Computed values

compound & symmetry & system & observed & method & remark & result \\
\hline
Ga$_5$CoFe$_4$ & P4/mmm & -1% (001) biaxial strain & - & PBEsol & - & net magnetic moment 0.23 μB per atom \\
B2 iron monosilicide & - & +1.5% (111) biaxial strain & - & r2SCAN+rVV10 & - & volume 10.3 Å³ per atom \\
CdMgSSe & R3m & - & - & MACE-MPA-0 (machine-learned potential) & - & volume 26.7 Å³ per atom \\
Au2AgPd2Zn2 & C2/m & - & - & PET-OMat-S (machine-learned potential) & - & bulk modulus 118 GPa \\
VTi$_3$S$_3$Se$_5$ & P3m1 & uniaxially strained by -1.5% along [1$\bar{1}$00] & - & BEEF-vdW & - & calculated band gap 0.00 eV \\
GaNiPdHf & F$\bar{4}$3m & - & - & r2SCAN & - & formation energy -0.61 eV per atom \\
Ni$_4$VMg$_3$ & R$\bar{3}$m & uniaxially strained by -1.6% along [11$\bar{2}$0] & - & r2SCAN & - & lattice constant c 20.63 Å; density 5.694 g/cm³; mean distance to the nearest neighbour 2.476 Å; shortest distance from Ni to its first shell of neighbours 2.411 Å; longest distance from Ni to its first shell of neighbours 2.998 Å; mean transverse strain 0.524 % \\
Sn$_3$Nb$_2$SSe$_9$ & P3m1 & +4.5% (0001) biaxial strain & - & r2SCAN+rVV10 & - & lattice constant a 3.856 Å; lattice constant c 29.86 Å; density 5.547 g/cm³; mean distance to the nearest neighbour 2.693 Å; shortest distance from Nb to its first shell of neighbours 2.676 Å; longest distance from Nb to its first shell of neighbours 2.678 Å \\
lanthanum lutetium oxide & P3m1 & - & - & PBEsol & - & volume 14.3 Å³ per atom \\
GaNiTa & Cmcm & - & - & LDA & doubtful: it includes the strain energy of another functional's geometry & formation energy -0.32 eV per atom \\
MgCdHg2Se4 & P3m1 & -1% biaxial strain in the (0001) plane & - & r2SCAN & - & strain normal to the (0001) plane 0.903 % \\
C18H4Cl4N4S4 & P-1 & at 0.5 GPa & C18H4Cl4N4S4 (P-1) at ambient pressure: volume = 13.47 Å³/atom (93 K, diffraction) & PET-MAD-S 1.6+D3(BJ) (machine-learned potential) & - & volume 13.1 Å³ per atom \\
Sn$_2$PtLaSi & I4mm & - & - & r2SCAN & - & elastic constant C33 143.1 GPa; elastic constant C44 42.50 GPa; Poisson's ratio (Hill average) 0.338; longitudinal speed of sound in a polycrystal 3.982 km/s; transverse speed of sound in a polycrystal 1.972 km/s; elastic Debye temperature 231.8 K \\
nickel niobate & P4$_2$/mnm & - & NiNb2O6 (Pbcn): volume = 11.09 Å³/atom (diffraction) & CHGNet 0.3.0 (machine-learned potential) & - & volume 11.8 Å³ per atom \\
Cs2InF5 & P4/mmm & +1.5% biaxial strain in the (001) plane, other dimensions held & - & GAM & - & calculated band gap 5.00 eV \\
paramontroseite VO2 & Pnma & +1% uniaxial strain along [001] & - & HSE06 & - & largest spin moment on one atom 0.816 μB \\